First-principles data

Calculations on Cu2InGaSe4 [I-42m] (+2.25% uniaxial strain along [001], other dimensions held) with DFT (PBE) yield a calculated bandgap energy of 0.00 eV. Calculations on MgAl2SnO6 [#155] with SCAN yield a calculated bandgap energy of 2.21 eV. With HSE06@PBE, we obtain for W2MoO9 [#65] a calculated bandgap energy of 1.89 eV. With GW (G₀W₀@PBE), we obtain for wurtzite GaN [P63mc] a calculated bandgap energy of 2.62 eV. In the lab, it shows a band gap of 3.36 eV (bulk). Calculations on GaAlS3 [R-3] with HSE06@PBE yield a calculated bandgap energy of 2.56 eV. With DFT (PBE), we obtain for SrZn2Ge2 [#139] ((001) plane strained biaxially by +2%, remaining dimensions unchanged) a calculated bandgap energy of 0.00 eV. In experiments on unstrained SrZn2Ge2 (I4/mmm), the band gap is 0 eV (metallic, no gap). With HSE06@PBE, we obtain for Zn4Te2SSe [#38] (under an applied pressure of 6 GPa) a calculated bandgap energy of 1.93 eV. Calculations on In5P2As3 [#160] with DFT (PBEsol) yield a calculated bandgap energy of 0.00 eV. Measurements on In5P2As3 (alloy, F-43m) find a band gap of 0.79 eV (film, 77 K, photoluminescence). With r2SCAN meta-GGA, we obtain for ZrTi3O8 [#71] ((001) plane strained biaxially by +2%, remaining dimensions unchanged) a calculated bandgap energy of 2.23 eV. Calculations on RbTlSnF6 [P3m1] (on the lattice of CsTlSnF6) with HSE06@PBE yield a calculated bandgap energy of 6.18 eV. Calculations on Cs2LiInCl6 [#123] (+1.2% uniaxial deformation along [110]) with HSE06@PBE yield a calculated bandgap energy of 2.29 eV. With PW91, we obtain for Y2Sc3Al2N7 [#160] (under biaxial strain of +1% in the (0001) plane) (remark: doubtful: so small a gap may close between the k-points) a calculated bandgap energy of 0.03 eV. With HSE06 hybrid DFT, we obtain for a sheet of cobaltous chloride a calculated bandgap energy of 3.85 eV. With DFT (PBE), we obtain for ScGaO3 [R3c] (-2% uniaxial strain along [0001]) a calculated bandgap energy of 4.04 eV. Calculations on alpha-germanium(II) telluride [#160] with rVV10 yield a calculated bandgap energy of 0.64 eV. When GeTe (R3m) is measured, the optical gap is 0.5 eV. With DFT (PBEsol), we obtain for Mn3ISn2N [#160] a calculated bandgap energy of 0.00 eV. With HSEsol, we obtain for a sheet of Cu2WS2Se2 (+0.8% in-plane biaxial strain) (remark: doubtful: the step to a band edge, which was taken from another method's bands, may not hold here) a calculated bandgap energy of 2.20 eV. With revPBE, we obtain for TiO2 [P63/mmc] a calculated bandgap energy of 3.43 eV. In the lab, TiO2 (phase not stated) shows a band gap of 3.0 eV (bulk). Calculations on ellisite (Tl3AsS3) [R3m] (at 6 GPa) with rSCAN yield a calculated bandgap energy of 0.61 eV. Calculations on W2SSe3 [#164] with GFN1-xTB (tight binding) yield a calculated bandgap energy of 0.87 eV. Calculations on Co3S4 [Fd-3m] (+2.25% biaxial strain in the (001) plane) with DFT (PBEsol) yield a calculated bandgap energy of 0.00 eV. Calculations on cadmium dibromide [#166] (cell parameters taken from CdCl2) with DFT (PBEsol) yield a calculated bandgap energy of 2.55 eV. As measured, unstrained CdBr2 (R-3m) has a band gap of 4.5 eV. Calculations on In2Al5BN8 [#156] (under an applied pressure of 1.5 GPa) with HSE06@PBE yield a calculated bandgap energy of 2.09 eV. Calculations on Sc2Ge2Te5 [#164] (-3.6% uniaxial deformation along [0001]) with HSE06 hybrid DFT yield a calculated bandgap energy of 0.86 eV.